{"formula": "Fe1 O4 P1", "sg": "Cmcm", "xc": "PBEsol", "magnetization M [Bohr magnetons per atom]": 0.79}
{"formula": "Cr1 Ga2 Mn1", "sg": "Fm3̄m", "case": "+2.25% shear strain between [110] and [001]", "xc": "LDA", "magnetization M [Bohr magnetons per atom]": 1.04}
{"formula": "LuCoO3 perovskite", "sg": "Pnma", "xc": "r2SCAN", "magnetization M [Bohr magnetons per atom]": 0.00}
{"formula": "LiVTe2", "sg": "R-3m", "xc": "r2SCAN", "magnetization M [Bohr magnetons per atom]": 0.51}
{"formula": "Co", "sg": "Fm-3m", "xc": "PBE", "magnetization M [Bohr magnetons per atom]": 1.59, "expt.": "saturation moment per atom 1.7 μB (close-packed cubic)"}
{"formula": "Mn3 Si1", "sg": "Fm3̄m", "xc": "PBE", "remark": "doubtful", "magnetization M [Bohr magnetons per atom]": 0.26}
{"formula": "Eu3 Ga1 O1", "sg": "Pm3̄m", "xc": "r²SCAN+rVV10", "magnetization M [Bohr magnetons per atom]": 4.23}
{"formula": "Gd1 Sc1", "sg": "Pm3̄m", "case": "on the lattice of AgGd", "xc": "LDA", "magnetization M [Bohr magnetons per atom]": 3.58}
{"formula": "Cu1 Mn1 Sb1", "sg": "I4̄m2", "case": "-2% uniaxial strain along [001]", "xc": "PBE", "magnetization M [Bohr magnetons per atom]": 0.00}
{"formula": "Sr2TiMnO6", "sg": "Fm-3m", "xc": "PBE+U", "remark": "not the ground state", "magnetization M [Bohr magnetons per atom]": 0.30}
{"formula": "Cs1 Mo2 O8 V1", "sg": "P3̄m1", "case": "at 8 GPa", "xc": "PBEsol", "magnetization M [Bohr magnetons per atom]": 0.17}
{"formula": "Fe1 Pb2 Pd3 Sb2", "sg": "Cmc2₁", "xc": "PBE", "magnetization M [Bohr magnetons per atom]": 0.33}
{"formula": "stannite Cu₂CoSiS₄", "xc": "optB88-vdW", "magnetization M [Bohr magnetons per atom]": 0.00}
{"formula": "K1 Mn1 O4 P1", "sg": "P1̄", "xc": "PBE+U", "magnetization M [Bohr magnetons per atom]": 0.00}
{"formula": "Rb2FeCoF6", "sg": "Fm-3m", "xc": "r2SCAN", "magnetization M [Bohr magnetons per atom]": 0.70}
{"formula": "Au1 Mn1", "sg": "Pm3̄m", "case": "on the lattice of VMn", "xc": "LDA", "magnetization M [Bohr magnetons per atom]": 1.15}
{"formula": "A-type Eu₂O₃", "case": "on the lattice of Pr2O3", "xc": "PBEsol", "magnetization M [Bohr magnetons per atom]": 2.40}
{"formula": "Ni", "case": "-0.8% uniaxial strain along [001]", "xc": "RPBE", "magnetization M [Bohr magnetons per atom]": 0.61, "expt.": "unstrained Ni (fcc, Fm-3m): saturation moment per atom 0.61 μB (298 K)"}
{"formula": "galaxite (MnAl₂O₄)", "xc": "optB86b-vdW+U", "remark": "not the ground state", "magnetization M [Bohr magnetons per atom]": 0.71}
{"formula": "Fe2 Re1 Si2 Y1", "sg": "Cmmm", "case": "on the lattice of YReRu2Si2", "xc": "optB88-vdW", "magnetization M [Bohr magnetons per atom]": 0.58}
{"formula": "Cl2 Cr2 O1 Te1", "sg": "Pmm2", "xc": "r²SCAN+rVV10", "magnetization M [Bohr magnetons per atom]": 1.09}
{"formula": "Fe1 O3 Ti1", "sg": "Cmcm", "xc": "PBE", "magnetization M [Bohr magnetons per atom]": 0.80}
{"formula": "Re2 S5 Se3 Sn1 Ta1", "sg": "P3m1", "xc": "rVV10", "magnetization M [Bohr magnetons per atom]": 0.00}
{"formula": "Cu1 Rh1", "sg": "P6̄m2", "xc": "revPBE", "remark": "doubtful", "magnetization M [Bohr magnetons per atom]": 0.15}
{"formula": "Bi1 O6 Sc2 Ti1", "sg": "R3", "xc": "PBEsol", "magnetization M [Bohr magnetons per atom]": 0.10}
{"formula": "inverse Heusler Fe₂NiSi", "case": "at 10 GPa", "xc": "MS2", "magnetization M [Bohr magnetons per atom]": 1.23, "expt.": "Fe2NiSi (inverse Heusler, Hg2CuTi type, F-43m) at ambient pressure: saturation moment per atom 1.025 μB (SQUID magnetometry)"}
{"formula": "Ag1 Co5 Cu2", "sg": "Pm", "case": "+1.6% biaxial strain in the (100) plane", "xc": "PBE", "magnetization M [Bohr magnetons per atom]": 1.06}
{"formula": "Fe1 Ni3 Si2", "sg": "P3̄m1", "case": "on the lattice of PdNi3Si2", "xc": "PBE", "magnetization M [Bohr magnetons per atom]": 0.29}
{"formula": "Mn3CoNi2P3", "sg": "Amm2", "xc": "LDA (VWN)", "magnetization M [Bohr magnetons per atom]": 0.83}
{"formula": "Nb1 O4 Ti1", "sg": "P4̄m2", "xc": "revPBE", "magnetization M [Bohr magnetons per atom]": 0.16}
{"formula": "Co1 Pd1", "sg": "P6̄m2", "case": "-0.75% uniaxial strain along [0001]", "xc": "PBE", "magnetization M [Bohr magnetons per atom]": 1.14, "expt.": "unstrained Co1 Pd1 (phase not stated): saturation moment per atom 1.16 μB"}
{"formula": "D022 VPd₃", "sg": "I4/mmm", "xc": "LDA", "magnetization M [Bohr magnetons per atom]": 0.00}